Computed values

| crystal | space group | system | experiment | method | remark | result |
|---|---|---|---|---|---|---|
| C11b Hf2Cu | - | - | volume = 18.64 Å³/atom (diffraction) | DFT (PBE) | - | average volume per atom 18.8 Å^3/atom |
| In4Ga2Se5S | No. 8 | - | - | HSE06@PBE | - | computed energy band gap 1.13 eV |
| InGaSSe | Cm | - | - | r2SCAN+D3(BJ) | - | conduction-band effective mass 0.17 m0 |
| CdZnSeTe | Pmm2 | - | - | DFT (PBEsol) | - | computed maximum gap around the Fermi energy 0.529 eV; computed electronic gap between occupied and empty levels 0.529 eV |
| (110) Y2ScInN4 surface | No. 99 | 9.5 Å slab | - | PET-OMat-S (machine-learned potential) | - | E_surf 0.83 J/m² |
| Sc2AlN3 | P-3m1 | neutral Sc vacancy (site 3 of 3), 48-atom cell, from the pure elements | - | r2SCAN meta-GGA | doubtful: it includes the strain energy of another functional's geometry | ΔE_f 10.16 eV |
| In2Ga2Te2SeS | Cm | - | - | r2SCAN+D3(BJ) | - | conduction-band effective mass 0.14 m0 |
| (010) ordered Sr0.25Ca0.75O surface | No. 12 | 8.6 Å slab | - | optB88-vdW | doubtful | CBM depth below vacuum 2.01 eV |
| SnGe4STe4 | R3m | (11-20) surface, 8.4 Å film | - | HSE06 hybrid DFT | - | computed energy band gap 1.09 eV |
| ordered Zn0.75Cd0.25O | No. 215 | - | - | DFT (PBE) | - | E_form -1.28 eV atom⁻¹ |
| Cu2Al5 | P-1 | (010) surface, 5.7 Å film | - | WC | - | electronic density of states near the Fermi level (within about 0.2 eV) 0.421 states/eV per atom |
| (110) zinc blende CdTe surface | - | 11.6 Å slab | bulk CdTe (F-43m): band gap = 1.49 eV (300 K) | HSE06 hybrid DFT | - | computed E_g (direct) 2.144 eV |
| WC-type NbN | - | - | - | revPBE | - | electronic density of states near the Fermi level (within about 0.2 eV) 0.117 states/eV per atom |
| CuInAl | - | (110) surface slab, thickness ~9 Å, Mg replacing the outermost In atoms | - | DFT (PBE) | doubtful | electronic density of states near the Fermi level (within about 0.2 eV) 0.356 states/eV per atom |
| (0001) corundum-type In2S3 surface | - | 5.9 Å slab | - | DFT (PBEsol) | - | ionisation energy 5.92 eV |
| LaYO3 | P3m1 | - | - | DFT (PBE) | doubtful: it includes the strain energy of another functional's geometry | E_form -3.38 eV atom⁻¹ |
| ordered Si1.5Ge0.5C | No. 44 | - | - | DFT (PBEsol) | - | average volume per atom 13.0 Å^3/atom |
| CoAl6 | Immm | (010) surface, 9.4 Å film | - | MEAM (force field) | - | E_surf 1.04 J/m² |
| (110) sphalerite ZnSe surface | - | 6.0 Å slab | - | r2SCAN meta-GGA | - | average nearest-neighbour interatomic distance 2.402 Å; geometric slab thickness excluding atomic radii 4.293 Å; closest atom–atom distance 2.382 Å |
| CuBiO3 | No. 167 | - | - | DFT (PBE) | - | lattice parameter along the a axis 5.580 Å; unit-cell edge length c 15.22 Å; theoretical density 7.780 g cm⁻³; average nearest-neighbour interatomic distance 1.964 Å; mean separation ⟨d⟩ between copper and its 3 closest neighbors 1.896 Å |
| WMoSe2Te2 | No. 156 | Se(Mo) (q = 0) defect, 24-atom supercell | - | rev-vdW-DF2 | doubtful: the moment doesn't fit the electron count, so bands are partly filled on this k-mesh | net magnetic moment of the simulation cell (spin only) 0.667 μ_B; largest local magnetic moment (spin contribution) 0.178 μ_B |
| AgInBr4 | No. 14 | - | - | DFT (PBEsol) | - | computed energy band gap 0.68 eV |
| alpha-MoB2 | No. 191 | Vac(B) (q = 0) defect, supercell size: 24 atoms, chemical potential limit: B-rich | - | DFT (PBEsol) | - | ΔE_f -0.27 eV |
| (100) TaW surface | No. 65 | 6.5 Å slab | - | r2SCAN meta-GGA | - | work function 4.01 eV |